Computed values

Within DFT-r2SCAN, AgInSnTe2Se2 [P1] is found to have a volume of 32.0 Å³/atom.
Within BEEF-vdW, TaNbRu4Rh2 [P4/mmm] is found to have a density of states within about 0.2 eV of the Fermi level of 1.023 states/eV per atom.
Within DFT-r2SCAN, NbPtZn [P-6m2] is found to have a density of 12.73 g/cm³, a mean distance to the nearest neighbour of 2.610 Å, a lattice constant a of 4.392 Å, a lattice constant c of 2.759 Å and a mean distance from the Pt site to its 11 nearest neighbours of 2.768 Å.
Within DFT-HSE06, FeCuC5N6O [I4mm] (-1.2% biaxial strain in the (001) plane) (remark: without LO-TO splitting) is found to have a highest zone-center phonon frequency of 2359 cm-1.
BaAuNiGa [R3m] was studied in DFT-HSE06 (remark: without LO-TO splitting), where its highest zone-center phonon frequency equals 190 cm-1.
La2Pb2SO3Cl2 [Pm] was studied in SevenNet-0+D3(BJ) (machine-learned potential), where its bulk modulus equals 41 GPa.
CdPbBi2 [I-42d] was studied in r2SCAN+SOC, where its density of states within about 0.2 eV of the Fermi level equals 0.193 states/eV per atom.
Sr2ZrAlO6 [Fm-3m] was studied in DFT (LDA), where its volume equals 12.0 Å³/atom.
TiSi2O6 [C2] was studied in DFT (LDA), where its energy of mixing from SiO2 and TiO2 in the P3221 structure equals 5.419 meV/atom.
BaPb2F6 [Immm] was studied in DFT-r2SCAN, where its longest distance from Pb to its first shell of neighbours equals 2.588 Å.
NaTaO2 [P63/mmc] was studied in DFT-r2SCAN, where its formation energy equals -2.44 eV/atom.
VMnSi2 [F-43m] was studied in MACE-MPA-0 (machine-learned potential), where its formation energy equals -0.07 eV/atom.
Within DFT-PBEsol, Li2AuCuTe2 [P-6m2] is found to have a calculated band gap of 0.00 eV.
Experimentally, unstrained SnSe2 (P-3m1) has a smallest direct gap of 1.62 eV (optical measurement). CdI2-type SnSe2 (uniaxially strained by +1.5% along [1-100]) was studied in optB88-vdW, where its calculated smallest direct gap equals 0.866 eV.
body-centered cubic Rh was studied in DFT-PBEsol, where its density of states within about 0.2 eV of the Fermi level equals 2.012 states/eV per atom, its mean Fermi velocity equals 3.409 10⁵ m/s, its spin polarisation near the Fermi level equals -28.08 %, its largest spin moment on one atom equals 0.395 μB and its energy relative to the fcc structure equals 384.7 meV/atom.
ScGaAl2N4 [Cmmm] (-1.5% uniaxial strain along [100]) was studied in TM, where its energy relative to the unstrained cell equals 2.785 meV/atom and its uniaxial stress, positive in tension equals -6.154 GPa.
MgCdZn3S5 [R3m] (uniaxial ε_[1-100] = +2%, ε_⊥ = 0) was studied in DFT-r2SCAN (remark: without LO-TO splitting), where its highest zone-center phonon frequency equals 386 cm-1.
Within HSE06+D3(BJ), MoBr6 [P-31m] is found to have a calculated smallest direct gap of 0.710 eV.
Within DFT-r2SCAN, Sr3SiO [Imma] is found to have a hole mass (harmonic mean over directions) of 0.136 m_e.
Within DFT-r2SCAN, Sr6Bi3IBr2 [C2/m] (biaxially strained by +4.5% in the (001) plane, cell otherwise fixed) is found to have a lowest optical phonon at the zone centre (negative if imaginary) of -26.62 cm⁻¹.
Within MACE-MPA-0 (machine-learned potential), MgZn4S2Se3 [R3m] (remark: without LO-TO splitting) is found to have a highest zone-center phonon frequency of 329 cm-1.
WRuCu2 [I-4m2] was studied in DFT-r2SCAN, where its density of states within about 0.2 eV of the Fermi level equals 0.442 states/eV per atom and its mean Fermi velocity equals 3.238 10⁵ m/s.
Within TASK, CsTaAs2 [I-42d] is found to have a hole mass (harmonic mean over directions) of 0.213 m_e.
Within DFT-r2SCAN, MnFeNiGa [F-43m] (P = 2.5 GPa) is found to have a density of states within about 0.2 eV of the Fermi level of 0.554 states/eV per atom, a mean Fermi velocity of 2.095 10⁵ m/s, a spin polarisation near the Fermi level of 66.91 % and a largest spin moment on one atom of 3.147 μB.
Pb3S2BrCl [Cm] was studied in DFT-HSE06, where its volume equals 33.4 Å³/atom.
LiO2Cl [Cmcm] was studied in r2SCAN+D4, where its calculated band gap equals 3.06 eV.
Lu2NBi [P4/nmm] (on the lattice of La2NBi) was studied in DFT-PBEsol, where its mean distance to the nearest neighbour equals 2.524 Å and its mean distance from the Lu site to its first shell of neighbours equals 2.394 Å.
Within DFT-HSE06, Cs2MoOBr5 [I4mm] (lattice parameters set to Cs2MoOCl5 values) is found to have a net magnetic moment of 0.11 μB/atom.
Within DFT-PBEsol, Ti3Pd5 [P4/mmm] (biaxially strained by +1.6% in the (110) plane, cell otherwise fixed) (remark: without LO-TO splitting) is found to have a highest zone-center phonon frequency of 251 cm-1.
Within r2SCAN+D3(BJ), K2Li2SeTe [P4mm] (uniaxially strained by -2.4% along [110]) is found to have a volume of 26.0 Å³/atom.
Within rVV10, SnGeO2 [P4mm] (-3% equibiaxial strain in (001)) is found to have a strain normal to the (001) plane of 2.409 %.
Within DFT-PBEsol, CsRb2BiF6 [R3] (+0.5% equibiaxial strain in (0001)) is found to have an energy relative to the unstrained cell of 0.162 meV/atom and a mean in-plane stress, positive in tension of 0.220 GPa.